Computed values

Within r²SCAN, MnNiV2O7 (C2) (-3% uniaxial strain along [001]) (remark: not the ground state) is found to have a length of lattice vector a of 6.433 Å, a length of lattice vector b of 8.659 Å, a c-axis length of 4.826 Å, a mass density of 4.143 g/cc, an average nearest-neighbor distance of 1.771 Å and a shortest Ni–X distance (X in the first shell) of 2.037 Å.
HfTi2Te6 (P-31m) (+1.2% biaxial strain in the (0001) plane) was studied in r2SCAN+D3(BJ), where its length of lattice vector a equals 6.748 Å, its c-axis length equals 6.550 Å, its mass density equals 6.685 g/cc, its average nearest-neighbor distance equals 2.798 Å, its shortest Hf–X distance (X in the first shell) equals 2.856 Å and its longest Hf bond length in the first coordination shell equals 2.856 Å.
Within r²SCAN, monoclinic TiPtNi2Si4 (Pm) is found to have a length of lattice vector a of 5.423 Å, a length of lattice vector b of 3.412 Å, a c-axis length of 5.946 Å, a mass density of 7.134 g/cc, an average nearest-neighbor distance of 2.348 Å and an angle between the a and c axes of the conventional cell of 90.97 °.
Within r²SCAN, Ba2Zn2Ge (C2/c) (remark: doubtful: two programs disagree under PBEsol) is found to have a length of lattice vector a of 11.49 Å.
Within PBEsol, NiPdSe2 (Pnnm) is found to have a length of lattice vector a of 5.395 Å, a length of lattice vector b of 6.824 Å, a c-axis length of 3.587 Å, a mass density of 8.126 g/cc and an average nearest-neighbor distance of 2.446 Å.
Lu6O3N2 (C2/m) was studied in r²SCAN, where its length of lattice vector a equals 5.774 Å, its length of lattice vector b equals 9.982 Å, its c-axis length equals 5.766 Å, its mass density equals 11.93 g/cc, its average nearest-neighbor distance equals 2.305 Å and its angle between the a and c axes of the conventional cell equals 109.4 °.
In4Se3S (P3m1) was studied in r2SCAN+D3(BJ), where its length of lattice vector a equals 3.986 Å, its c-axis length equals 16.72 Å, its mass density equals 5.257 g/cc and its average nearest-neighbor distance equals 2.614 Å.
RhPd4Zn5 (P4/mmm) was studied in r²SCAN, where its length of lattice vector a equals 3.053 Å, its c-axis length equals 14.84 Å, its mass density equals 10.27 g/cc and its average nearest-neighbor distance equals 2.606 Å.
B2 uranium antimonide was studied in PBEsol, where its length of lattice vector a equals 3.666 Å, its mass density equals 12.13 g/cc and its average nearest-neighbor distance equals 3.175 Å. When USb (NaCl type, Fm-3m) is measured, the density is 9.98 g/cm³.
Y8C2BiPb3 (Amm2) (+0.8% biaxial strain in the (001) plane) was studied in r²SCAN, where its length of lattice vector a equals 6.877 Å, its length of lattice vector b equals 6.877 Å, its c-axis length equals 15.95 Å, its mass density equals 6.895 g/cc, its average nearest-neighbor distance equals 2.670 Å and its shortest Bi–X distance (X in the first shell) equals 3.211 Å.
Within HSE06, monoclinic BaLaNiSbO6 (Cm) (at 4 GPa) is found to have a length of lattice vector a of 9.746 Å, a length of lattice vector b of 5.634 Å, a c-axis length of 5.676 Å, a mass density of 7.234 g/cc, an average nearest-neighbor distance of 2.086 Å and a shortest Sb–X distance (X in the first shell) of 1.958 Å.
Within r²SCAN, trigonal Ga4B2As5Sb (P3m1) is found to have a length of lattice vector a of 3.869 Å, a c-axis length of 19.12 Å, a mass density of 5.338 g/cc and an average nearest-neighbor distance of 2.295 Å.
Within r2SCAN+D3(BJ), monoclinic HfTa2Pt2S10 (C2/m) (+1.5% biaxial strain in the (001) plane) is found to have a length of lattice vector a of 13.24 Å, a length of lattice vector b of 3.532 Å, a c-axis length of 13.08 Å, a mass density of 6.808 g/cc, an average nearest-neighbor distance of 2.414 Å and a shortest Pt–X distance (X in the first shell) of 2.375 Å.
Within r²SCAN, orthorhombic Pb2HgS3 (Immm) is found to have a length of lattice vector a of 4.088 Å, a length of lattice vector b of 5.963 Å, a c-axis length of 12.22 Å, a mass density of 7.926 g/cc and an average nearest-neighbor distance of 2.817 Å.
monoclinic NiPtAg4Cu10 (Pm) (-3% uniaxial strain along [001]) was studied in r²SCAN, where its length of lattice vector a equals 4.607 Å, its length of lattice vector b equals 2.734 Å, its c-axis length equals 16.63 Å, its mass density equals 10.49 g/cc, its average nearest-neighbor distance equals 2.541 Å and its shortest Ag–X distance (X in the first shell) equals 2.636 Å.
rhombohedral Sn5Se6 (R-3m) was studied in r2SCAN+rVV10, where its length of lattice vector a equals 4.108 Å, its c-axis length equals 60.13 Å, its mass density equals 6.051 g/cc and its average nearest-neighbor distance equals 2.835 Å.
tetragonal MgTaPd6 (P4/mmm) was studied in PBEsol, where its length of lattice vector a equals 3.918 Å, its c-axis length equals 7.769 Å, its mass density equals 11.75 g/cc and its average nearest-neighbor distance equals 2.734 Å.
orthorhombic Au4InSb3 (Cmmm) (-1.5% biaxial strain in the (010) plane) was studied in r²SCAN, where its length of lattice vector a equals 7.947 Å, its length of lattice vector b equals 11.49 Å, its c-axis length equals 3.963 Å, its mass density equals 11.64 g/cc, its average nearest-neighbor distance equals 2.805 Å and its shortest Au–X distance (X in the first shell) equals 2.804 Å.
rhombohedral MgZn6S7 (R3m) was studied in HSE06, where its length of lattice vector a equals 3.847 Å, its c-axis length equals 66.16 Å, its mass density equals 3.766 g/cc and its average nearest-neighbor distance equals 2.351 Å.
Within r²SCAN, trigonal ordered RhAl0.5In0.5 (P-3m1) is found to have a length of lattice vector a of 4.380 Å, a c-axis length of 10.80 Å, a mass density of 9.655 g/cc and an average nearest-neighbor distance of 2.572 Å.
Within HSE06+D3, C20H46N2O2Zn2 (P-1) is found to have a length of lattice vector a of 8.561 Å, a length of lattice vector b of 8.761 Å, a c-axis length of 9.219 Å, a mass density of 1.348 g/cc and an average nearest-neighbor distance of 1.144 Å.
orthorhombic VClBr3 (Pmn2_1) (at 0.5 GPa) was studied in r2SCAN+D3(BJ), where its length of lattice vector a equals 7.547 Å, its length of lattice vector b equals 6.474 Å, its c-axis length equals 6.253 Å, its mass density equals 3.545 g/cc, its average nearest-neighbor distance equals 2.221 Å and its shortest Cl–X distance (X in the first shell) equals 2.136 Å.
orthorhombic CoNi3Si8 (Cmmm) (+1.5% biaxial strain in the (010) plane) was studied in r²SCAN, where its length of lattice vector a equals 7.671 Å, its length of lattice vector b equals 10.52 Å, its c-axis length equals 3.838 Å, its mass density equals 4.929 g/cc, its average nearest-neighbor distance equals 2.309 Å and its shortest Co–X distance (X in the first shell) equals 2.295 Å.
VS (Pnma) (-1.6% biaxial strain in the (010) plane) was studied in r²SCAN, where its length of lattice vector a equals 5.757 Å, its length of lattice vector b equals 3.254 Å, its c-axis length equals 5.668 Å, its mass density equals 5.193 g/cc, its average nearest-neighbor distance equals 2.307 Å and its shortest S–X distance (X in the first shell) equals 2.307 Å. When VS (Pnma) is measured, a = 5.854, b = 3.31, c = 5.825 Å (diffraction, on the paper's own axes). When unstrained VS (phase not stated) is measured, the density is 4.89 g/cm³.